DFT results

Calculations on monoclinic TiZrHf2N4 (No. 12) (+3% shear strain between [001] and [010]) with SevenNet-0 (machine-learned potential) yield an elastic strain energy of 3.524 meV per atom and a stress in shear of 3.316 GPa. With LDA (VWN), we obtain for trigonal Al3PAs2 (No. 156) a calculated energy gap of 1.29 eV. With PBEsol, we obtain for trigonal TiZrBa2Se6 (No. 164) a near-Fermi-level density of states (DOS, window half-width ≈ 0.2 eV) of 0.309 states/eV per atom. Calculations on HfZrGe2O8 (Pmm2) (at 4 GPa) with LDA yield a calculated direct band gap of 1.020 eV. Calculations on rhombohedral C (carbon) (No. 166) (-3% biaxial strain in the (0001) plane) with LDA yield a volume per atom of 8.3 Å^3/atom. Experimentally, unstrained C (Fd-3m) has a volume of 5.67 Å³/atom (323 K, diffraction). With PBE, we obtain for 4H-carborundum (+1.2% biaxial strain in the (0001) plane) a volume per atom of 10.7 Å^3/atom. When unstrained SiC (51-layer polytype, R3m) is measured, the volume is 10.34 Å³/atom (diffraction). With PBE, we obtain for YTaCu2Si4 (P4mm) (remark: doubtful: it includes the strain energy of another functional's geometry) a ΔEf of -0.36 eV per atom. With PBEsol, we obtain for tetragonal SnSrO2S (No. 123) (at 3 GPa) a calculated energy gap of 0.00 eV. With PET-OMat-S (machine-learned potential), we obtain for tetragonal CdO (cadmium monoxide) (No. 136) (remark: without LO-TO splitting) a maximum zone-center phonon frequency (no LO-TO splitting) of 468 cm⁻¹. Experiment gives CdO (rocksalt, Fm-3m) a highest zone-centre phonon of 262 cm⁻¹ (infrared measurements). With PBEsol, we obtain for rhombohedral Al3Cu (No. 166) (+1% biaxial strain in the (11-20) plane) a near-Fermi-level density of states (DOS, window half-width ≈ 0.2 eV) of 0.356 states/eV per atom, an elastic strain energy of 1.328 meV per atom and an average in-plane stress (tensile positive) of 1.566 GPa. Calculations on LiBiV4O12 (P-1) (at 2.5 GPa) with PBEsol (remark: doubtful) yield a CBM effective mass of 1.95 m₀. Calculations on L12 Ni3Fe with optB88-vdW yield a near-Fermi-level density of states (DOS, window half-width ≈ 0.2 eV) of 0.758 states/eV per atom, an average band velocity magnitude at EF of 2.885 10⁵ m/s, a spin polarization ratio near the Fermi energy of -59.86 % and a largest local spin magnetic moment μ_spin of 2.901 μB. In the lab, it shows an ordered moment of 2.97 μB (Cu3Au type (L1_2), for Fe, 298 K, neutron diffraction and magnetization). Calculations on tetragonal BaTiO3 (P4mm) (+2% biaxial strain in the (110) plane) with PBEsol yield a volume per atom of 13.1 Å^3/atom. When unstrained BaTiO3 (P4mm) is measured, the volume is 12.86 Å³/atom (diffraction). With PBE+D3(BJ), we obtain for trigonal Mo2WTaSe8 (No. 156) (+2% biaxial strain in the (0001) plane) a (0001) out-of-plane strain of -0.698 %. Calculations on orthorhombic SnCa (No. 63) with LDA yield a volume per atom of 28.3 Å^3/atom. With PBE, we obtain for CuAu-ordered Ga0.5Al0.5N (No. 115) a Hill-averaged shear modulus GH of 110.8 GPa, a polycrystalline Young's modulus (Hill) of 276.5 GPa, an elastic constant C11 of 366.9 GPa, an elastic constant C12 of 43.21 GPa and an elastic constant C13 of 139.7 GPa. Calculations on trigonal MoTiSe4 (No. 164) with PBE+D3(BJ) yield a near-Fermi-level density of states (DOS, window half-width ≈ 0.4 eV) of 0.276 states/eV per atom. With PBEsol, we obtain for monoclinic SnPb2Hg (No. 8) (at 6 GPa) a longest Pb–neighbour distance in the first coordination sphere of 3.427 Å and a relative change in volume ΔV/V0 of -9.136 %. With MACE-MPA-0 (machine-learned potential), we obtain for rhombohedral NaNbO3 (sodium metaniobate) (No. 161) a relative total energy (Pm-3m phase taken as zero) of -30.70 meV per atom. Calculations on WC-type tantalum(IV) carbide with PBE yield a near-Fermi-level density of states (DOS, window half-width ≈ 0.2 eV) of 0.839 states/eV per atom and an average band velocity magnitude at EF of 3.634 10⁵ m/s. Calculations on trigonal Ta5ZrC6 (No. 164) (+1% uniaxial strain along [11-20]) with r2SCAN yield a lattice constant a of 3.184 Å, a cell parameter along the c axis of 15.56 Å, a crystallographic density Dx of 12.91 g/cc, a mean nearest-neighbor separation of 2.235 Å, a shortest bond length from C to its first coordination sphere of 2.219 Å and a longest C–neighbour distance in the first coordination sphere of 2.327 Å. With PBE, we obtain for orthorhombic CrTa2C3 (No. 71) a net spin moment of 0.37 μ_B/atom. With PET-OMat-S (machine-learned potential), we obtain for niccolite (nickel monoarsenide) (at 2.5 GPa) a lowest ω_opt(Γ) (< 0 if imaginary) of 130.7 cm⁻¹. With HSEsol, we obtain for monoclinic SnHfS2Se2 (No. 6) a calculated energy gap of 0.00 eV. With SevenNet-0 (machine-learned potential), we obtain for cubic BiLiPd2 (No. 221) a Hill-averaged shear modulus GH of 10.45 GPa, a polycrystalline Young's modulus (Hill) of 30.14 GPa, a largest normal-mode wavenumber at the simulation cell's Brillouin-zone center of 446.6 cm⁻¹, an E − E(Fm-3m ordering) of 36.49 meV per atom and a ν (Hill average) of 0.442. Calculations on monoclinic Al10Ga2Mn3 (No. 8) with PBE yield a ΔEf of -0.19 eV per atom. With r2SCAN, we obtain for trigonal BiSnCuAu (No. 156) (+2% biaxial strain in the (11-20) plane, other dimensions held) a near-Fermi-level density of states (DOS, window half-width ≈ 0.2 eV) of 0.431 states/eV per atom, an average band velocity magnitude at EF of 8.297 10⁵ m/s, an elastic strain energy of 9.603 meV per atom and an average in-plane stress (tensile positive) of 3.274 GPa. Calculations on monoclinic H4SnN2F2 (No. 12) (+0.75% shear strain between [001] and [010]) with LDA (remark: doubtful) yield a directional harmonic mean hole mass ⟨1/mh*⟩⁻¹ of 0.964 m₀. With PBE, we obtain for hcp nickel (No. 194) a net spin moment of 0.65 μ_B/atom. Experiment gives Ni (Fm-3m) a saturation moment per atom of 0.616 μB (extrapolated to 0 K). Calculations on orthorhombic Ga3InN3Sb (No. 25) (-0.8% uniaxial strain along [100]) with r2SCAN yield a near-Fermi-level density of states (DOS, window half-width ≈ 0.2 eV) of 0.125 states/eV per atom. Calculations on orthorhombic Mo3TiN2 (No. 44) (+1.5% shear strain between [010] and [100]) with PBEsol yield a calculated energy gap of 0.00 eV. With MACE-MPA-0 (machine-learned potential), we obtain for hexagonal Ga2CO (No. 187) a volume per atom of 12.3 Å^3/atom.